First-principles data

Within r²SCAN, Ca₃Ga₂P₄ (space group C2/c) is found to have a formation energy from the elements of -1.05 eV per atom.
SrIr₂As₂ (space group P3₂21) was studied in HSE, where its calculated band gap equals 0.52 eV.
perovskite barium tin oxide was studied in GGA-PBEsol, where its shear modulus equals 97 GPa and its Young's modulus of elasticity equals 239 GPa. Measurements on BaSnO3 (Pm-3m) find a shear modulus of 99.9 GPa (cubic, ceramic) and a Young's modulus of 244 GPa (cubic, ceramic, 298 K, about 95% dense).
Within r²SCAN, the (010) surface of B33 HfPt (space group Cmcm) is found to have a work function φ of 4.10 eV.
Within GGA-PBEsol, titanium (Ti) (space group P6/mmm) is found to have an incompressibility of 120 GPa. Measurements on it find a bulk modulus of 107 GPa (equation of state from high pressure-temperature diffraction).
Within r2SCAN+rVV10, Sr2Ta2O7 (space group Cmc21) is found to have a ρ of 7.10 g/cc, an energy relative to competing phases of -4 meV per atom and a cohesive energy per atom of 7.06 eV per atom.
Within r²SCAN, NiZn20Si19P40 (space group P1) is found to have a formation energy from the elements of -0.37 eV per atom.
Ti₂BeN (space group Cmcm) was studied in GGA-PBEsol, where its net magnetization equals 0.00 Bohr magnetons per atom.